Simulation summary

With DFT (PBEsol), we obtain for wurtzite AlN (P63mc, no. 186) (-1% uniaxial deformation along [0001]) an average volume per atom of 10.4 Å³ per atom. As measured, unstrained AlN (P63mc) has a volume of 10.43 Å³/atom (diffraction).
Calculations on TiNbAlC (P-3m1, no. 164) (-3% uniaxial deformation along [0001]) with DFT (r2SCAN) yield an average volume per atom of 14.0 Å³ per atom.
Calculations on ordered Cd0.75Zn0.25Te0.5Se0.5 (Amm2, no. 38) (-2.4% uniaxial deformation along [001]) with DFT (r2SCAN) yield an average volume per atom of 30.2 Å³ per atom.
Calculations on Nb2W2As3P5 (Cm) (+1% uniaxial strain along [010]) with PET-OMat-S (machine-learned potential) yield an average volume per atom of 16.6 Å³ per atom.
Calculations on GeSi2N4 (P21/m) with DFT (PBEsol) yield an average volume per atom of 11.3 Å³ per atom.
With DFT (PBEsol), we obtain for InVCSn (P3m1, no. 156) (at a pressure of 0.5 GPa) an average volume per atom of 19.3 Å³ per atom.
With DFT (PBE), we obtain for Na2MnCl4 (Pbam, no. 55) (nonmagnetic calculation) an average volume per atom of 21.0 Å³ per atom. Measurements on Na2MnCl4 (Pbam) find a volume of 22.66 Å³/atom (diffraction).
Calculations on CaMgRb2F6 (Fm-3m, no. 225) with DFT (PBE) yield an average volume per atom of 16.0 Å³ per atom.
Calculations on BaPbHfZrO6 (Pmmm) (+2% uniaxial strain along [010]) with MACE-MPA-0+D3(BJ) (machine-learned potential) yield an average volume per atom of 14.8 Å³ per atom.
Calculations on K2FeCoSe4 (C2, no. 5) (+2.4% (001) biaxial strain) with MACE-MPA-0 (machine-learned potential) yield an average volume per atom of 27.8 Å³ per atom.
Calculations on CdHg4ZnTe6 (Cm, no. 8) with PET-OMat-S (machine-learned potential) yield an average volume per atom of 35.5 Å³ per atom.
With PET-OMAD-S+D3(BJ) (machine-learned potential), we obtain for Ta3NbO10 (Amm2) (-1.2% biaxial strain in the (001) plane) an average volume per atom of 16.6 Å³ per atom.
With DFT (PBEsol), we obtain for CdZn2Te3 (P3m1, no. 156) an average volume per atom of 30.6 Å³ per atom.
Calculations on BaGe (Cmcm, no. 63) with PET-OMat-S (machine-learned potential) yield an average volume per atom of 34.1 Å³ per atom. When it is measured, the volume is 32.45 Å³/atom (diffraction).
With MACE-MPA-0+D3(BJ) (machine-learned potential), we obtain for ordered SrZr0.5Ti0.5O3 (Fm-3m, no. 225) an average volume per atom of 13.2 Å³ per atom.
Calculations on AlB3N4 (Imm2, no. 44) (at a pressure of 0.5 GPa) with MACE-MPA-0+D3(BJ) (machine-learned potential) yield an average volume per atom of 9.3 Å³ per atom.
Calculations on B4N3P (Pmm2, no. 25) with DFT (LDA) yield an average volume per atom of 10.3 Å³ per atom.
Calculations on TaVNb2O10 (Cm) with DFT (PBEsol) yield an average volume per atom of 13.2 Å³ per atom.
With SevenNet-l3i5 (machine-learned potential), we obtain for YScFe4 (F-43m, no. 216) (-0.5% (001) biaxial strain) an average volume per atom of 15.1 Å³ per atom.
Calculations on OsTeSe (Pmn21) with DFT (r2SCAN) yield an average volume per atom of 20.9 Å³ per atom.
Calculations on NiFe (Pm-3m, no. 221) with DFT (PBE) yield an average volume per atom of 11.7 Å³ per atom. As measured, NiFe (P4/mmm) has a volume of 11.49 Å³/atom (diffraction).
With SevenNet-l3i5 (machine-learned potential), we obtain for Li2SbAsO6 (R3, no. 146) an average volume per atom of 10.9 Å³ per atom.
With PET-MAD-S 1.6 (machine-learned potential), we obtain for ordered Hg0.2Zn0.8S0.6Se0.4 (Cm, no. 8) (-1% (0001) biaxial strain) an average volume per atom of 21.7 Å³ per atom.
With SevenNet-l3i5 (machine-learned potential), we obtain for ordered InAl0.75Ga0.25S3 (R3, no. 146) an average volume per atom of 20.3 Å³ per atom.